Simulation summary

Tl2PdClBr3 (space group Amm2) by RS-DDH => calculated VBM–CBM gap 2.79 eV
monoclinic PbZn₄S₃Se₂ (space group C2/m) by HSE06 => calculated VBM–CBM gap 0.66 eV
rhombohedral Y₂AsTe (space group R-3m), on the lattice of Y2PTe by r2SCAN-L => calculated VBM–CBM gap 0.00 eV
CsCl-type iron monosilicide by MS-B86bl => calculated VBM–CBM gap 0.00 eV; vs experiment: FeSi (cubic): band gap 0.06 eV (approximate, at or below 100 K; gap disappears on warming)
MgTiSe3 (space group R-3) by PBEsol+DMFT => calculated VBM–CBM gap 0.50 eV
LaRu2GeAs (space group I4mm) by optB86b-vdW => calculated VBM–CBM gap 0.00 eV
LaIn3 (space group I4/mmm) by r2SCAN => calculated VBM–CBM gap 0.00 eV; vs experiment: LaIn3 (AuCu3 type, Pm-3m): band gap 0 eV (a metal, no gap)
trigonal BaCoSiO₆ (space group P312) by MN15-L (remark: not the ground state; doubtful: the gap is so narrow that the bands may be crossed or inverted) => calculated VBM–CBM gap 0.12 eV
tetragonal VTl₂F₄ (space group I4/mmm) by HISS (remark: doubtful) => calculated VBM–CBM gap 2.02 eV
vacancy-ordered double perovskite Rb2TeBr6 (space group Fm-3m), on the lattice of Cs2TeBr6 by PBEsol+SOC => calculated VBM–CBM gap 1.91 eV; vs experiment: unstrained Rb2TeBr6 (Fm-3m): optical gap 2.07 eV (powder, UV-visible absorption edge)
tetragonal LaCuP (space group I4₁md) by HSE12s => calculated VBM–CBM gap 0.00 eV
KBeSb (space group P63/mmc) by PBEsol => calculated VBM–CBM gap 0.72 eV